crystal & space group & system & measured & method & remark & result \\
\hline
InAl3N2As2 & P3m1, trigonal & - & - & WC & - & theoretical band gap 0.00 eV \\
Nb2WAl & Fm-3m, cubic & - & - & r²SCAN-L & - & theoretical band gap 0.00 eV \\
Ba2IrH5 & I4mm, tetragonal & - & - & PET-OMAD-S (machine-learned potential) & - & lowest optical phonon at the zone centre (negative if imaginary) 91.26 cm⁻¹ \\
CaYLiS3 & C2/m, monoclinic & - & - & DFT (PBEsol) & - & elastic Debye temperature 414.7 K \\
NaAlPo2 & I4/mcm, tetragonal & - & - & SCAN+rVV10 & - & theoretical band gap 1.07 eV \\
AuPdIn2 & Pm, monoclinic & - & - & HSEsol & - & volume 18.7 Å³ per atom \\
Mg2CdZnS4 & Cm, monoclinic & - & - & vdW-DF-C09 & - & volume 22.7 Å³ per atom \\
Cd2STe & R-3m, rhombohedral & - & - & PET-OMAD-S (machine-learned potential) & - & volume 23.2 Å³ per atom \\
NaAlS2 & R-3m, rhombohedral & - & - & DFT (PBEsol) & - & energy of formation -1.24 eV per atom \\
V2Al & Cmcm, orthorhombic & biaxial ε∥ = +3%, (010) plane & - & hybrid DFT (HSE06) & without LO-TO splitting & top optical phonon 378 cm⁻¹ \\
Y5Ga & P4/mmm & - & - & DFT (PBEsol) & - & resistivity times mean free path, ρλ (along c) 16.72 10⁻¹⁶ Ω m²; Poisson's ratio (Hill average) 0.258; longitudinal speed of sound in a polycrystal 4.032 km/s; transverse speed of sound in a polycrystal 2.302 km/s; elastic Debye temperature 250.4 K \\
MnWB4 & Immm, orthorhombic & - & - & DFT (r2SCAN) & - & net moment 0.61 μB per atom \\
Ta3Pd & Pm-3n, cubic & - & - & hybrid DFT (HSE06) & - & bulk modulus 222 GPa \\
ZnPSeS2 & C2/m & - & - & rVV10 & - & lowest optical phonon at the zone centre (negative if imaginary) 31.15 cm⁻¹ \\
2H-SnS2 & P-3m1 & -3% biaxial strain in the (0001) plane & SnS2 (P-3m1): thermal conductivity = 3.45 W/(m K) (nanostructure, 16 nm, in the basal plane, 295 K, microfabricated thermoelectric measurement platform) & PET-MAD-S 1.6+D3(BJ) (machine-learned potential) & - & mean lattice thermal conductivity at 300 K 12.29 W/(m K); lattice thermal conductivity across the c axis at 300 K 17.86 W/(m K); lattice thermal conductivity along the c axis at 300 K 1.163 W/(m K); mean lattice thermal conductivity at 300 K with a single isotope of each element 12.70 W/(m K) \\
chromium disulfide & Pa-3, cubic & - & - & DFT (r2SCAN) & without LO-TO splitting & top optical phonon 336 cm⁻¹ \\